With r2SCAN meta-GGA, we obtain for rhombohedral Sr2CaNi7B2 (space group R-3m, no. 166) a colour parameter L* of 77, a CIE a* of 0.00, a yellowness (b*) of 6 and a C*_ab of 6.
With r²SCAN+U shifted to the HSE06 gap, we obtain for tetragonal NiTaO4 (space group I41md, no. 109) a n_⊥c (λ = 589 nm) of 3.92 and a refractive index for 589 nm light polarised parallel to the c-axis of 3.74.
With r2SCAN meta-GGA, we obtain for L12 Pd3Au (space group Pm-3m) a log-log slope of magnetic moment versus volume of 4.00 and a B of 174 GPa.
With r2SCAN meta-GGA, we obtain for monoclinic Sr2PtGe2 (space group C2/m, no. 12) a 5d orbital population per Pt atom (occupied states) of 9.2, a barycentre of the filled part of the Pt 5d band referenced to the Fermi energy of -3.21 eV, a 4s orbital population per Ge atom (occupied states) of 1.6, a barycentre of the filled part of the Ge 4s band referenced to the Fermi energy of -8.29 eV, a 4p orbital population per Ge atom (occupied states) of 3.4 and a barycentre of the filled part of the Ge 4p band referenced to the Fermi energy of -2.22 eV.
With r2SCAN meta-GGA, we obtain for tetragonal Y2Ir3ZnSi4 (space group P-4m2, no. 115) a 3p orbital population per Si atom (occupied states) of 2.9 and a barycentre of the filled part of the Si 3p band referenced to the Fermi energy of -4.05 eV.
Calculations on trigonal Fr2OsF6 (space group P-3m1, no. 164) with r²SCAN shifted to the HSE06 gap yield a calculated absorption onset energy minus bandgap of 1.53 eV, an E_onset (direct absorption, α = 10/μm) of 6.91 eV, an α at 589 nm (direct transitions only) of 0.00 per μm and a maximum theoretical PV efficiency for a 0.5-micrometer-thick absorber (direct absorption only) of 1.1 %.
With HSE06 hybrid DFT, we obtain for monoclinic PaTe2Cl2 (space group C2/m, no. 12) a calculated band gap of 0.0 eV.
With r2SCAN meta-GGA, we obtain for orthorhombic ZrRh3In2 (space group Cmmm, no. 65) an imaginary part of the interband dielectric function at 0.5 eV of 53, an imaginary part of the interband dielectric function at 0.75 eV of 34, an imaginary part of the interband dielectric function at 1 eV of 21, an imaginary part of the interband dielectric function at 1.25 eV of 19, an imaginary part of the interband dielectric function at 1.5 eV of 17 and an imaginary part of the interband dielectric function at 2 eV of 17.
Calculations on TlSc2I6 (space group C2/m) with HSE06 hybrid DFT yield a calculated band gap of 1.1 eV.
In experiments on CsPbBr3 (Pnma), the hole mass is 0.24 m_e (single crystal, angle-resolved photoelectron spectroscopy). Calculations on α-caesium lead bromide with r²SCAN+rVV10 yield an electron effective mass m_n* (density of states) of 0.81 m0, an effective density of states for electrons at room temperature of 1.8e+19 cm⁻³, a spacing of the two lowest CBs of 0.00 eV, a hole mass of 0.17 m0, a hole density-of-states effective mass of 0.17 m0 and a N_v at room temperature of 1.7e+18 cm⁻³.
Calculations on BaAg6In4 (space group P-6) with r2SCAN meta-GGA yield a Ba-site V_zz of -1.01 ×10²¹ V/m², a Ba quadrupolar asymmetry parameter η_Q of 0.00, a size of the Ba NMR quadrupolar coupling C_Q of 5.74 MHz and a highest Ba NQR frequency of 2.87 MHz.
Calculations on orthorhombic Y2Ge (space group Cmcm, no. 63) with r2SCAN meta-GGA yield an imaginary part of the interband dielectric function at 0.5 eV of 28, an imaginary part of the interband dielectric function at 0.75 eV of 29, an imaginary part of the interband dielectric function at 1 eV of 27, an imaginary part of the interband dielectric function at 1.25 eV of 25, an imaginary part of the interband dielectric function at 1.5 eV of 17 and an imaginary part of the interband dielectric function at 2 eV of 18.
With r2SCAN meta-GGA, we obtain for cubic Sr3Ir4In4 (space group I-43m, no. 217) an imaginary part of the interband dielectric function at 0.5 eV of 62, an imaginary part of the interband dielectric function at 0.75 eV of 38, an imaginary part of the interband dielectric function at 1 eV of 27, an imaginary part of the interband dielectric function at 1.25 eV of 18, an imaginary part of the interband dielectric function at 1.5 eV of 15 and an imaginary part of the interband dielectric function at 2 eV of 15.
With r2SCAN meta-GGA, we obtain for VMo3Cr4 (space group Pmmm) a volume-normalised absorption cross-section of a small spherical particle in water over 400–700 nm of 7.5 μm²/μm³ and a volume-normalised absorption cross-section of a small spherical particle in water over 700–1350 nm of 3.4 μm²/μm³.
Calculations on Hf2Rh9Sn (space group P4/mmm) with r2SCAN meta-GGA yield a reflectance (λ = 450 nm) of 56 %, a reflectance (λ = 550 nm) of 55 %, a reflectance (λ = 633 nm) of 69 % and a reflectance (λ = 650 nm) of 70 %.
With r2SCAN meta-GGA, we obtain for tetragonal Sr2Pd4Zn3Sn (space group P-4m2, no. 115) a calculated band gap of 0.0 eV.
With r2SCAN meta-GGA, we obtain for tetragonal MgZr4Rh (space group P4/mmm, no. 123) an imaginary part of the interband dielectric function at 3 eV of 14 and an imaginary part of the interband dielectric function at 5 eV of 8.7.
Calculations on tetragonal Fe2Co2NiIrAl2 (space group P-4m2, no. 115) with r2SCAN meta-GGA yield a Fe 3d contribution to N(E_F) in states per eV per Fe atom of 0.39, a Co 3d contribution to N(E_F) in states per eV per Co atom of 0.19, a Ni 3d contribution to N(E_F) in states per eV per Ni atom of 0.71, an Ir 5d contribution to N(E_F) in states per eV per Ir atom of 0.30 and an Al 3p contribution to N(E_F) in states per eV per Al atom of 0.21.
Calculations on monoclinic Ca2Ru2Ga3 (space group C2/m, no. 12) with r2SCAN meta-GGA yield a shortest Ru–Ga bond length of 2.47 angstrom and a shortest Ca–Ru bond length of 2.91 angstrom.
Calculations on orthorhombic Y4Ga3Sn (space group Pmm2, no. 25) with r2SCAN meta-GGA yield a 5s orbital population per Sn atom (occupied states) of 1.2, a barycentre of the filled part of the Sn 5s band referenced to the Fermi energy of -7.74 eV, a 5p orbital population per Sn atom (occupied states) of 3.0 and a barycentre of the filled part of the Sn 5p band referenced to the Fermi energy of -2.48 eV.
With r2SCAN meta-GGA, we obtain for monoclinic TaFe2B2 (space group P21/m, no. 11) a N(E_F) of 0.47 per eV per atom.
Calculations on hexagonal LaCrGe3 (space group P63/mmc, no. 194) with r²SCAN + spin-orbit coupling yield a magnetocrystalline anisotropy energy per unit volume of 0.23 MJ/m³ and a magnetocrystalline anisotropy (MCA) of 0.14 meV per magnetic atom.
Calculations on monoclinic CuZn2Cl6 (space group C2/c, no. 15) with r²SCAN+U+rVV10 yield a Cu-site V_zz of -16.2 ×10²¹ V/m², a Cu quadrupolar asymmetry parameter η_Q of 0.07, a size of the Cu NMR quadrupolar coupling C_Q of 86.4 MHz, a highest Cu NQR frequency of 43.2 MHz, a Zn-site V_zz of 1.86 ×10²¹ V/m² and a Zn quadrupolar asymmetry parameter η_Q of 0.40.
With HSE06 hybrid DFT, we obtain for tetragonal Y2CuO4 (space group I4/mmm, no. 139) a maximum absolute site-projected moment within Cu spheres of 0.66 μ_B.
Calculations on orthorhombic Zr5C4N (space group Immm, no. 71) with r2SCAN meta-GGA yield a reflectance (λ = 450 nm) of 38 %, a reflectance (λ = 550 nm) of 38 %, a reflectance (λ = 633 nm) of 39 % and a reflectance (λ = 650 nm) of 39 %.
With r2SCAN meta-GGA, we obtain for orthorhombic Mg5TiIr6 (space group Immm, no. 71) a colour parameter L* of 77, a CIE a* of -1, a yellowness (b*) of 0.00 and a C*_ab of 1.
With r2SCAN meta-GGA, we obtain for cubic Sr2Ni6B (space group Fm-3m, no. 225) a reflection dip wavelength λ_dip of 700 nm and a reflectivity at the dip of 36 %.
With r2SCAN meta-GGA, we obtain for KCo2As2 (space group I4/mmm) a reflection dip wavelength λ_dip of 520 nm and a reflectivity at the dip of 32 %.
With GW (G0W0@r²SCAN), we obtain for tetragonal InAlSb2 (space group I-42d, no. 122) a calculated minimum direct band gap of 1.41 eV, a quasiparticle weight at the valence band maximum of 0.77, a quasi-particle pole strength at the conduction band bottom of 0.78, a calculated band gap including spin-orbit coupling of 1.20 eV and a calculated minimum direct band gap with spin-orbit coupling of 1.20 eV.
Calculations on triclinic C12H14Cl4N4O2Pt (space group P-1, no. 2) with r²SCAN+rVV10 yield a stiffness coefficient c44 of 6.1 GPa, a stiffness coefficient c55 of 14.4 GPa, a stiffness coefficient c66 of 11.9 GPa, a stiffness coefficient c14 of -6.4 GPa, a stiffness coefficient c15 of -18.2 GPa and a stiffness coefficient c16 of 20.0 GPa.
Calculations on orthorhombic LiTl2MgCl5 (space group Cmc21, no. 36) with r²SCAN+rVV10 yield a volume of 25 Å3/atom.
Calculations on monoclinic Ni3PdGe4 (space group Pm, no. 6) with r2SCAN meta-GGA yield a 3d orbital population per Ni atom (occupied states) of 8.9, a barycentre of the filled part of the Ni 3d band referenced to the Fermi energy of -2.48 eV, a 4d orbital population per Pd atom (occupied states) of 9.2, a barycentre of the filled part of the Pd 4d band referenced to the Fermi energy of -4.26 eV, a 4s orbital population per Ge atom (occupied states) of 1.5 and a barycentre of the filled part of the Ge 4s band referenced to the Fermi energy of -9.12 eV.